First-principles data

| Compound | Symmetry | Case | expt. | Functional | Remark | Result |
|---|---|---|---|---|---|---|
| GeAt2 | P63mc | - | - | HSE06 | - | calculated smallest direct gap 1.818 eV; hole mass (harmonic mean over directions) 1.062 m_e |
| K4Cu2AsSb | Amm2 | -3% [100] uniaxial strain, lateral dimensions fixed | - | HSE06 | - | calculated smallest direct gap 2.006 eV; hole mass (harmonic mean over directions) 1.518 m_e |
| BaAgAlF6 | P312 | at 3 GPa | - | LDA | - | calculated smallest direct gap 2.850 eV |
| Mg2In2O5 | P6_3/mmc | - | - | HSE06 | - | calculated smallest direct gap 3.148 eV; hole mass (harmonic mean over directions) 3.139 m_e; median energy of the optical transitions 9.868 eV |
| In2Al6AsPSb6 | Cm | -3% biaxial strain in the (001) plane | - | r2SCAN | - | calculated smallest direct gap 0.332 eV |
| ZnSiO3 | R32 | ε_biax = -1% in the (0001) plane | - | HSE06@PBE | - | calculated smallest direct gap 5.841 eV |
| orthorhombic KCN | Pmmn | - | - | HSE06 | - | calculated smallest direct gap 7.199 eV; shear modulus (Hill average) 5.98 GPa; Young's modulus (Hill average) 15.95 GPa; Poisson's ratio (Hill average) 0.334; longitudinal speed of sound in a polycrystal 3.924 km/s; transverse speed of sound in a polycrystal 1.959 km/s |
| MgZn5S4Se2 | P3m1 | P = 1 GPa | - | r2SCAN | - | calculated smallest direct gap 2.256 eV |
| ordered Ga0.25Al0.75Sb | P-43m | - | - | HSE06@PBE | - | calculated smallest direct gap 1.278 eV |
| SrZnO2 | R-3m | ε_biax = +2% in the (10-10) plane | SrZnO2 (Pnma): band gap 3.95 eV (nanostructure, optical absorption edge) | HSE06 | - | calculated smallest direct gap 4.279 eV; hole mass (harmonic mean over directions) 1.378 m_e; energy relative to the unstrained cell 6.421 meV/atom; mean in-plane stress, positive in tension 2.788 GPa |
| TiSn3Se8 | - | two-dimensional (2D) nanosheet, uniaxially strained in-plane by -0.75%, normal to a shortest lattice vector | - | r2SCAN+D3(BJ) | - | calculated smallest direct gap 0.819 eV |
| ilmenite CdSnO3 | - | - | band gap 3.07 eV (ilmenite) | HSE06 | - | calculated smallest direct gap 2.908 eV |
| Sc2SeTe2 | R3m | ε_biax = +1.2% in the (0001) plane | - | OFR2 | - | calculated smallest direct gap 1.266 eV |
| Cu2SO3 | P2_1/c | ε_biax = +1.6% in the (010) plane | - | r2SCAN-L | - | calculated smallest direct gap 1.945 eV |
| C18H10Cl2N2 | P2_1/c | - | - | DD-r2SCANH | - | calculated smallest direct gap 4.035 eV |
| C8H20AuF6N4P | C2/m | P = 4 GPa | - | TPSSh | doubtful: the k-points may have missed a band edge, or a crossing of bands | calculated smallest direct gap 4.503 eV |